Calculated properties

Q: What does GGA-PBEsol give for ZnS [P6_3mc, hexagonal] (uniaxial strain ε = +1.5% along [1-100])?
A: The mean atomic volume is 19 Å3/atom.
In the lab, unstrained ZnS (16-layer polytype, P63mc) shows a volume of 19.78 Å³/atom (diffraction).

Task: estimate the bond-order (force field) result for Cd7Se3Te4 [R3m, rhombohedral].
Answer: mean atomic volume 31 Å3/atom

Q: What does r²SCAN give for Zr4Ir2Co [R-3m, rhombohedral] (P = 16 GPa)?
A: The lattice parameter along the a axis is 4.464 angstrom, the c is 21.62 angstrom, the ρ is 10.79 g/cm³, the avg. NN distance rNN is 2.704 angstrom, the shortest Zr nearest-neighbour distance is 2.696 angstrom and the longest Zr bond length in the first coordination shell is 2.757 angstrom.

Q: What does PET-OMat-S (machine-learned potential) give for CsSnPBr6 [P312, trigonal]?
A: The elastic tensor component C44 is 3.89 GPa, the νH is 0.395, the polycrystalline longitudinal sound velocity is 2.012 km/s, the isotropic aggregate VS is 0.837 km/s and the Debye temperature (elastic) is 81.08 K.

Task: estimate the vdW-DF2 result for Ag2AlBSe4 [I-4, tetragonal].
Answer: enthalpy of formation -0.4 eV atom⁻¹

Q: What does LDA give for SbNO [I2_12_12_1, orthorhombic] (uniaxial strain ε = -3% along [001])?
A: The mean atomic volume is 19 Å3/atom.

Q: What does MS0 give for MgScTa [I4mm]?
A: The mean atomic volume is 21 Å3/atom.

Q: What does vdW-DF-cx give for Ge4SPoTe2 [Fmm2]?
A: The mean atomic volume is 27 Å3/atom.

Q: What does GGA-PBEsol give for Ba2TlNbO6 [R-3, rhombohedral] (+1.6% uniaxial deformation along [0001], cell otherwise fixed)?
A: The conduction-band effective mass is 0.36 m₀.

Task: estimate the GGA-PBEsol result for Ni5GaP [P4/mmm] (on the lattice of Pd5GaP).
Answer: K0 38 GPa

Q: What does AM05 give for CoSi [C2/m, monoclinic]?
A: The density of states within about 0.2 eV of the Fermi energy is 0.494 states/eV per atom.

Q: What does GGA-PBEsol give for Ag2ZnBr2I2 [P1]?
A: The computed min. direct gap is 1.829 eV.

Q: What does revTPSS give for Hf5Al [P-62m] (on the lattice of Ti5Al)?
A: The density of states within about 0.2 eV of the Fermi energy is 0.562 states/eV per atom.

Task: estimate the r2SCAN+D3(BJ) result for naphthalene (C10H8).
Answer: enthalpy of formation -0.1 eV atom⁻¹
In experiments on it, the formation enthalpy is 78.53 kJ/mol (298.15 K, combustion calorimetry).

Task: estimate the GGA-PBEsol result for CoAgInSb [P2/m, monoclinic].
Answer: mean atomic volume 19 Å3/atom

Q: What does SOGGA11 give for V2Nb2S5Se3 [Pm, monoclinic] (treated as non-magnetic) (remark: doubtful: it includes the strain energy of another functional's geometry)?
A: The total energy referenced to the ferromagnetically initialised calculation is 6.39 meV per V atom.